| compound | symmetry | system | method | remark | result | measured |
|---|---|---|---|---|---|---|
| hcp scandium | No. 194 | uniaxial strain ε = -1.5% along [0001] | r2SCAN | - | ab-plane electron-phonon resistivity at 300 K 75.50 μΩ cm; phonon-limited electrical resistivity ρ_c at 300 K 31.34 μΩ cm; electron-phonon coupling strength λ 0.593; mean free path of electrons at 300 K 2.048 nm | unstrained Sc (P63/mmc): resistivity = 70.9 μΩ cm (in the basal plane, 295 K, handbook value); unstrained Sc (α, P63/mmc): resistivity = 26.9 μΩ cm (single crystal, along c, 298 K) |
| cubic diamond (carbon) | - | under 9 GPa | PBE | - | average volume per atom 6 Å³/atom | C (Fd-3m) at ambient pressure: volume = 5.67 Å³/atom (303 K, diffraction) |
| GaLi | No. 227 | (001)-plane biaxial strain: -2% | PBEsol | doubtful | ab-plane electron-phonon resistivity at 300 K 38.73 μΩ cm; phonon-limited electrical resistivity ρ_c at 300 K 34.41 μΩ cm; electron-phonon coupling strength λ 0.327; mean free path of electrons at 300 K 17.43 nm | - |
| B2 AgMg | No. 221 | +4.5% equibiaxial strain in (001), other strain components zero | PET-MAD-S 1.6 (machine-learned potential) | without LO-TO splitting | highest optical phonon frequency at Γ 171 1/cm | - |